Simulation summary

compound  space group  theory  computed energy band gap [eV]  measured
lithium peroxide  #189  hybrid DFT (HSE06)  4.02  LiO (P63/mmc): optical gap 3.0 eV (powder, 295 K, UV/Vis diffuse reflectance)